Experimentally, Hg3Se2Br2 (C2/m) has a volume of 28.79 Å³/atom (diffraction). At the r2SCAN level, Hg₃Se₂Br₂ (space group #12) shows an atomic volume of 30.2 A^3/atom.